Simulation summary

* ordered AgAl0.5In0.5Se2 [C2]: DFT (r2SCAN) volume 26 Å³/atom
* AgCdGaTe3 [Cm]: r²SCAN+D3(BJ) volume 32 Å³/atom
* Mn12W2CrFe [Imm2]: DFT (r2SCAN) (remark: doubtful) volume 13 Å³/atom
* Cu3AuAg2In4Sn2 [Fmm2]: hybrid DFT (HSE06) volume 21 Å³/atom
* Ta2Mo4RuIr [Pmmm]: hybrid DFT (HSE06) volume 16 Å³/atom
* Mg2CdHg5Se2Te6 [P1]: PET-MAD-S 1.6+D3(BJ) (machine-learned potential) volume 33 Å³/atom
* Nb8Zn2C4AsP [Imm2]: DFT (r2SCAN) volume 14 Å³/atom
* CuAgZnSiSe2Te2 [C2]: BEEF-vdW volume 27 Å³/atom
* ZrTaNb [Cm]: DFT (PBEsol) volume 19 Å³/atom
* CrRh2 [Cmcm]: DFT (PBEsol) volume 13 Å³/atom
* ordered Ba0.8Ca0.2F2 [I4/m]: DFT (PBEsol) volume 18 Å³/atom
* Ba2Cu2TeSe2 [P-1]: hybrid DFT (HSE06) volume 29 Å³/atom
* SnPtSSe3 [Cm]: vdW-DF2 volume 27 Å³/atom
* W3Al4 [I4/mmm]: PET-MAD-S 1.6 (machine-learned potential) volume 15 Å³/atom
* indium tantalate [C2/m]: DFT (PBEsol) volume 14 Å³/atom [lab value: InTaO4 (P2/c): volume = 11.98 Å³/atom (diffraction)]
* LaPd [P21/m]: DFT (r2SCAN) volume 26 Å³/atom